Calculated properties

HfNbSn2S4Se4 (space group P-1)
functional: rVV10
calculated band gap: 0.00 eV

K4H2ClBr (space group P2/m), at 4 GPa
functional: HSE06 hybrid DFT
calculated band gap: 5.21 eV

cubic Zr-Zn-Cu compound ZrZnCu4 (space group #216), on the lattice of ZrAuCu4
functional: HSE06 hybrid DFT
calculated band gap: 0.00 eV

tetragonal Nb-Pd compound Nb3Pd2 (space group #139)
functional: r2SCAN+rVV10
calculated band gap: 0.00 eV

monoclinic vanadium titanium tungsten silicide VTiWSi6 (space group #3), on the lattice of ZrTiWSi6
functional: r2SCAN meta-GGA
calculated band gap: 0.00 eV

monoclinic ordered SnS1.75Se0.25 (space group #8)
functional: HSE06+D3(BJ)
calculated band gap: 1.75 eV

CsIrS2 (space group R3m)
functional: GW (G₀W₀@r2SCAN)
calculated band gap: 2.18 eV

monoclinic indium selenide InSe (space group #12)
functional: DD-RSH-CAM
calculated band gap: 1.37 eV
measured: InSe (layered): band gap 1.29 eV (indirect)

rhombohedral In4NAs2P (space group #160)
functional: DFT (PBEsol)
calculated band gap: 0.00 eV

hexagonal lithium strontium phosphide LiSrP (space group #194), on the lattice of LiSrAs
functional: AM05
calculated band gap: 1.35 eV

tetragonal barium calcium scandium antimonide Ba2CaScSb2 (space group #115)
functional: HSE06 hybrid DFT
calculated band gap: 0.00 eV

monoclinic La4S2TeSeH4 (space group #12)
functional: HSE12
calculated band gap: 2.97 eV

orthorhombic Sc-Rh-Pd-Cu compound ScRhPdCu (space group #47)
functional: DFT (PBEsol)
calculated band gap: 0.00 eV

monoclinic ordered Ta0.75Nb0.25As0.5P0.5 (space group #8)
functional: r2SCAN meta-GGA
calculated band gap: 0.00 eV

SrPbCl4 (space group P4/mmm), on the lattice of BaPbCl4
functional: DD-RSH-CAM+SOC
calculated band gap: 5.12 eV

tetragonal strontium magnesium rhodium nitride SrMgRh2N2 (space group #123)
functional: HSE12s
calculated band gap: 0.00 eV

cubic Ni-Cu compound Ni7Cu (space group #225), on the lattice of Ni7Ag
functional: DFT (PBEsol)
calculated band gap: 0.00 eV

rhombohedral lithium sodium indium chloride Li2NaInCl6 (space group #146)
functional: DFT-LDA
calculated band gap: 3.44 eV

tetragonal hafnium iridium silicide HfIr2Si2 (space group #139)
functional: HSE06 hybrid DFT
calculated band gap: 0.00 eV

CuAuZnGeSe4 (space group I-4)
functional: r2SCAN0
calculated band gap: 1.67 eV

tetragonal GeS2 (space group #137)
functional: DD-RSH-CAM
calculated band gap: 2.77 eV
measured: GeS2 (amorphous): optical gap 3.07 eV

tetragonal ordered Ba0.5Ca0.5AgTeF (space group #99)
functional: HSE06 hybrid DFT
calculated band gap: 2.20 eV

LaGa2Sb (space group P4/mmm)
functional: HSE06 hybrid DFT
calculated band gap: 0.00 eV

3R-MoSe2, +1% uniaxial strain along [1-100]
functional: r2SCAN+D3(BJ)
calculated band gap: 0.97 eV
measured: MoSe2 (3-layer polytype, R3m): optical gap 1.4 eV (nanostructure, 2 layers, 4 K, photoluminescence)

rhombohedral Sc-Au-In compound Sc4Au3In (space group #166), +1% biaxial strain in the (10-10) plane
functional: HSE06 hybrid DFT
calculated band gap: 0.00 eV

tetragonal AuH4WNS4 (space group #82)
functional: HSE06+D3(BJ)
calculated band gap: 2.23 eV

cubic Ti-Mn-Ir-Sn compound TiMnIrSn (space group #216)
functional: HISS+SOC
calculated band gap: 1.52 eV

trigonal thallium cadmium rhodium chloride TlCdRhCl6 (space group #149)
functional: evGW0@PBEsol
calculated band gap: 3.64 eV

orthorhombic GeGa2O4 (space group #40), +2% biaxial strain in the (010) plane, other dimensions held
functional: HSE06 hybrid DFT
calculated band gap: 4.49 eV

tetragonal In2AgPSe2 (space group #119), +1% biaxial strain in the (001) plane
functional: CAM-B3LYP
calculated band gap: 3.34 eV

hexagonal scandium hafnium nitride ScHfN (space group #187)
functional: HSE12s
calculated band gap: 0.00 eV

CaMgPO4F (space group C2/c), +2.25% shear strain between [100] and [010]
functional: DFT (PBEsol)
calculated band gap: 5.74 eV